Computed values

| formula | symmetry | case | method | remark | result | measured |
|---|---|---|---|---|---|---|
| zincblende AlAs | F-43m, no. 216 | - | optB88-vdW | - | calculated smallest direct gap 1.844 eV | smallest direct gap = 3.02 eV (300 K) |
| Si<sub>3</sub>GeSn<sub>2</sub> | Cm, no. 8 | uniaxial strain ε = -2.25% along [001] | PBEsol | - | lattice constant a 21.39 Å; lattice constant b 4.160 Å; lattice constant c 7.005 Å; density 4.455 g/cm³; mean distance to the nearest neighbour 2.445 Å; shortest distance from Sn to its first shell of neighbours 2.525 Å | - |
| YScAl<sub>2</sub>O<sub>6</sub> | P-3m1, no. 164 | - | LDA | doubtful: it includes the strain energy of another functional's geometry | formation energy -3.60 eV per atom | - |
| PtGe<sub>3</sub>Se<sub>3</sub>Te | P4/mmm, no. 123 | uniaxial strain ε = +1% along [110] | PBEsol | doubtful | density of states within about 0.2 eV of the Fermi level 0.250 states/eV per atom | - |
| Hg<sub>3</sub>P<sub>2</sub> | Ia-3, no. 206 | - | r2SCAN | - | density of states within about 0.4 eV of the Fermi level 0.105 states/eV per atom | - |
| HgS | P63mc | - | CHGNet 0.3.0 (machine-learned potential) | without LO-TO splitting | highest zone-center phonon frequency 275 cm⁻¹ | HgS (P3121): highest zone-centre phonon = 342 cm⁻¹ (Raman and infrared spectroscopy) |
| InGa2NAs2 | P3m1 | - | LDA | without LO-TO splitting | highest zone-center phonon frequency 578 cm⁻¹ | - |
| CaCl2 | R-3m | - | vdW-DF-C09 | - | elastic constant C33 19.49 GPa; elastic constant C44 12.34 GPa; Poisson's ratio (Hill average) 0.286 | - |
| CoAsP | P21 | -2.4% biaxial strain in the (001) plane | PBE | - | calculated smallest direct gap 0.476 eV | - |
| Zr<sub>4</sub>Al<sub>2</sub>CN | P312, no. 149 | - | PBEsol | - | density of states within about 0.4 eV of the Fermi level 0.363 states/eV per atom; energy relative to the P-3m1 order -18.04 meV/atom | - |
| SnSrTi<sub>2</sub>O<sub>6</sub> | Amm2, no. 38 | - | SevenNet-l3i5 (machine-learned potential) | - | lowest optical phonon at the zone centre (negative if imaginary) -43.29 cm⁻¹ | - |
| WNbS<sub>2</sub>Se<sub>2</sub> | P3m1, no. 156 | +0.8% (0001) biaxial strain | GFN1-xTB (tight binding) | - | density of states within about 0.2 eV of the Fermi level 0.784 states/eV per atom; energy relative to the unstrained cell 1.320 meV/atom; mean in-plane stress, positive in tension 1.311 GPa | - |
| PdNiSi<sub>2</sub> | P2<sub>1</sub>/m, no. 11 | - | PBE | - | density of states within about 0.2 eV of the Fermi level 0.328 states/eV per atom | - |
| ScGe2SbTe5 | P3m1 | - | rev-vdW-DF2 | - | mean electron effective mass 0.26 electron masses | - |
| Al<sub>2</sub>PAs | P3m1, no. 156 | -0.75% (0001) biaxial strain | PBEsol | - | energy relative to the unstrained cell 1.392 meV/atom; mean in-plane stress, positive in tension -1.320 GPa | - |
| InTe | Pnnm | - | MACE-MPA-0 (machine-learned potential) | doubtful: it relaxed to a cell whose proportions differ from the given one's by over 8% | shear modulus (Hill average) 10.03 GPa; Young's modulus (Hill average) 25.57 GPa; Poisson's ratio (Hill average) 0.275; longitudinal speed of sound in a polycrystal 2.333 km/s; transverse speed of sound in a polycrystal 1.300 km/s; elastic Debye temperature 133.1 K | InTe (I4/mcm): Debye temperature = 169 K (single crystal, calorimetric, T^3 term of the specific heat) |